We ran r²SCAN on CsCl-type RbBr in Pm-3m (uniaxially strained by +2.25% along [110]) and found that its calculated Eg is 4.8 eV. When unstrained RbBr (rock salt, Fm-3m) is measured, the band gap is 7.2 eV (mostly low-temperature values).
We ran HSEsol on GaIn3Se3S in P3m1 and found that its calculated Eg is 1.1 eV.
When SnZnO2 in P4mm is calculated with HSE06@PBE, the calculated Eg is 2.3 eV.
When VNdO3 in Pm-3m is calculated with LDA, the calculated Eg is 0.0 eV.
When B1 BaS is calculated with HSE06@PBE, the calculated Eg is 3.1 eV. Measurements on BaS (Fm-3m) find a band gap of 3.88 eV.
When NiPt3Ti4Si8 in Pm (uniaxial strain ∥ [001]: +2%, transverse dimensions constant) is calculated with r²SCAN, the calculated Eg is 0.0 eV.
When Nb2AsP in Imm2 (uniaxially strained by +1.5% along [010]) is calculated with GGA-PBEsol, the calculated Eg is 0.0 eV.
When WC-type NbN ((0001) biaxial strain, ε = -3%) is calculated with GGA-PBEsol, the calculated Eg is 0.0 eV. In the lab, unstrained NbN (phase not stated) shows a band gap of 0 eV (a metal, no gap).
We ran PBE0@PBE on Zn5MgO6 in P-4m2 and found that its calculated Eg is 3.4 eV.
When AlBNP in P-6m2 is calculated with PBE+D3, the calculated Eg is 0.6 eV.
When VNbTi2O8 in Pmmm is calculated with HSE, the calculated Eg is 0.0 eV.
When LiAsO2 in P4mm is calculated with SCAN, the calculated Eg is 1.4 eV.